Li2CdSiTe4 (space group I-42m)
functional: GGA-PBEsol
volume: 29.6 Å³/atom

Ti3FeN (space group Cmcm)
functional: r²SCAN
volume: 12.5 Å³/atom

Mo2IrNiGe2 (space group P-4m2)
functional: GGA-PBEsol
volume: 14.3 Å³/atom

GeC (space group Cmc2_1)
functional: r²SCAN
volume: 11.9 Å³/atom

TiNbCAs (space group P-3m1)
functional: GGA-PBEsol
volume: 13.5 Å³/atom

CoPtB2 (space group C2/m)
functional: HSE
volume: 9.1 Å³/atom

FeCoPt6 (space group Fm-3m)
functional: MACE-MPA-0 (machine-learned potential)
volume: 14.8 Å³/atom

Fe2Au4Pd3 (space group C2/m)
functional: HSE
volume: 16.0 Å³/atom

SrAg3Ga4 (space group P4/mmm)
functional: GGA-PBEsol
volume: 20.5 Å³/atom

Lu2NbVO8 (space group C2)
functional: CHGNet 0.3.0+D3(BJ) (machine-learned potential)
volume: 11.7 Å³/atom

Cr2Mn3Al (space group P4/mmm)
functional: GGA-PBEsol
volume: 11.1 Å³/atom

Nb4Cr3 (space group P6/mmm)
functional: r²SCAN
volume: 15.4 Å³/atom

TiSe (space group P-6m2)
functional: SevenNet-l3i5 (machine-learned potential)
volume: 17.6 Å³/atom
experimental value: TiSe (P63/mmc): volume 17.06 Å³/atom (diffraction)

Zr2TiO6 (space group P4_2/mnm)
functional: SevenNet-l3i5+D3(BJ) (machine-learned potential)
volume: 12.2 Å³/atom

Ti2W3 (space group R-3m)
functional: MACE-MPA-0 (machine-learned potential)
volume: 16.2 Å³/atom

Sr3CaAg8 (space group C2)
functional: GGA-PBEsol
volume: 24.0 Å³/atom

Ta3Co4Ge2Si2 (space group Immm)
functional: GGA-PBEsol
volume: 13.1 Å³/atom

Cd3S2Te (space group P6_3mc)
functional: PET-OMAD-S (machine-learned potential)
volume: 27.7 Å³/atom

CaLa2Pt2 (space group P4/mbm)
functional: MACE-MPA-0 (machine-learned potential)
volume: 26.7 Å³/atom

WCo5PtAl (space group Amm2)
functional: GGA-PBEsol
volume: 11.7 Å³/atom

ZnAlAsS (space group Cm)
functional: PET-OMat-S (machine-learned potential)
volume: 22.0 Å³/atom

Nb2Si2BiSb (space group P4mm)
functional: PET-OMat-S (machine-learned potential)
volume: 19.2 Å³/atom

K2CuSb (space group Cmcm)
functional: GGA-PBEsol
volume: 31.5 Å³/atom

Bi3Sb5O4S8 (space group Imm2)
functional: MACE-MPA-0+D3(BJ) (machine-learned potential)
volume: 20.4 Å³/atom